Calculated properties

Within HSE12, the (010) surface plane of Co2 Hf2 Zn1 (Immm) (10.3 Å film) is found to have a computed electronic band gap of 0.00 eV.

Within PBEsol+D3(BJ), the (11-20) surface of LiCaGaF6 (P312) (7.6 Å film) is found to have a CBM depth below vacuum of 3.13 eV.

Within vdW-DF-C09, the (100) surface plane of In1 Ir2 Zr1 (I4/mmm) (4.3 Å film) is found to have an electron work function of 4.00 eV.

B2 In1 Nb4 P1 (P-6m2) was studied in DFT-PBEsol (remark: without LO-TO splitting), where its ω$_{max}$(Γ) equals 640 cm⁻¹.

Within DFT-HSE06, Rh6 Ta1 V1 (P4/mmm) is found to have an average DOS within approximately ±0.4 eV of the Fermi level of 0.397 states/eV per atom.

Within DFT-r2SCAN, the (010) surface plane of C1 Co1 Fe1 Ge2 La2 (Cm) (4.0 Å film) (remark: doubtful) is found to have an average DOS within approximately ±0.2 eV of the Fermi level of 0.416 states/eV per atom, a spin polarization ratio near the Fermi energy of 0.58 % and a largest single-site spin moment (m$_{max}$) of 1.924 μB.

Neutral C$_{\mathrm{N}}$ (next to 6 Ti) in C2 Hf1 N2 Ti3 (P4/mmm) (32-atom cell) was studied in vdW-DF3-opt2, where its average DOS within approximately ±0.4 eV of the Fermi level equals 0.297 states/eV per atom.

Within rVV10, Al$_{\mathrm{Mn}}$ in Mn1 Te2 (P-3m1) (1 in 9) is found to have a substitution energy of -0.21 eV.

Within DFT-PBEsol, neutral O$_{\mathrm{i}}$ in F4 O1 V2 (P-1) (28-atom cell) (remark: doubtful: it relaxed to a cell whose proportions differ from the given one's by over 8%) is found to have a net spin magnetisation per cell of 14 μB and a largest single-site spin moment (m$_{max}$) of 1.529 μB.

Within optB88-vdW, the (11-20) surface plane of N1 V2 Zn1 (R-3m) (5.7 Å film) (remark: doubtful: it includes the strain energy of another functional's geometry) is found to have a surface energy σ of 2.63 J/m^2.

Au substituting for Cu (site 2 of 2) in Cu3Zn (I4/mmm) (1 in 24) was studied in PET-OMat-S (machine-learned potential), where its substitution energy equals -0.10 eV.

Within DFT-PBEsol, neutral Na$_{\mathrm{K}}$ in C14 Laves phase KNa$_2$ (36-atom cell) is found to have an average DOS within approximately ±0.4 eV of the Fermi level of 0.569 states/eV per atom.

The (001) surface plane of Pd4 Pt1 Ta2 (C2/m) (12.6 Å film) was studied in DFT-HSE06, where its average DOS within approximately ±0.2 eV of the Fermi level equals 0.297 states/eV per atom.

Within DFT-r2SCAN, Fe$_{\mathrm{Al}}$ in MgAl$_2$O$_4$ spinel (Fd-3m) (1 in 16) is found to have a substitution energy of 4.66 eV.

Within HISS, As1 Sb3 Se6 (P2$_1$/m) is found to have a computed minimum direct band gap of 0.699 eV and a directionally averaged hole effective mass (harmonic mean) of 0.372 m_0.

Within DFT-r2SCAN, Cu$_{\mathrm{Pt}}$ (12-fold site) in Co1 Pt2 (P-62m) (1 in 18) is found to have an average DOS within approximately ±0.4 eV of the Fermi level of 0.794 states/eV per atom, a spin polarization ratio near the Fermi energy of -59.29 %, a net spin magnetisation per cell of 25.54 μB and a largest single-site spin moment (m$_{max}$) of 2.305 μB.

Within DFT-HSE06, Al1 Co2 Zr1 (Pm-3m) (remark: doubtful) is found to have an average volume per atom of 15.0 Å3/atom.

Within PET-OMat-S+D3(BJ) (machine-learned potential), In$_{\mathrm{Ir}}$ in Ca4 Ir1 O6 (R-3c) (1 in 4) is found to have a substitution energy of -1.26 eV.

Within DFT-HSE06, neutral In$_{\mathrm{Bi}}$ in Bi1 In1 (I4/m) (24-atom cell, In-rich) (remark: doubtful: it includes the strain energy of another functional's geometry) is found to have an E$_{form}$ of 0.18 eV.

Within DFT-PBEsol, the (110) surface plane of In1 Y2 Zn1 (Fm-3m) (7.7 Å film) (remark: doubtful) is found to have an average DOS within approximately ±0.2 eV of the Fermi level of 0.871 states/eV per atom.

As2 In6 N1 P3 (Cm) was studied in DFT-PBEsol, where its G$_{VRH}$ equals 28.71 GPa, its Young's modulus E in the Hill approximation equals 75.36 GPa, its isotropic Poisson ratio (VRH) equals 0.312 and its theoretical Vickers hardness (H$_v$, empirical model) equals 4.336 GPa.

A 2D form of Mo1 Se1 Te1 (Imm2) (1 layer) was studied in r²SCAN+rVV10, where its CBM depth below vacuum equals 3.96 eV.

Cu3Nb2O8 (P-1) was studied in PBEsol+U (remark: not the ground state; doubtful), where its largest single-site spin moment (m$_{max}$) equals 0.680 μB. Experimentally, it has an ordered moment of 0.89 μB (for Cu, the larger of two copper sites' moments, at 1.6 K, by neutron diffraction, on a powder).

Within DFT-HSE06, Al4 Co1 Ni2 Pt1 (I4/mmm) is found to have an average DOS within approximately ±0.4 eV of the Fermi level of 0.186 states/eV per atom, a spin polarization ratio near the Fermi energy of 16.92 % and a largest single-site spin moment (m$_{max}$) of 1.604 μB.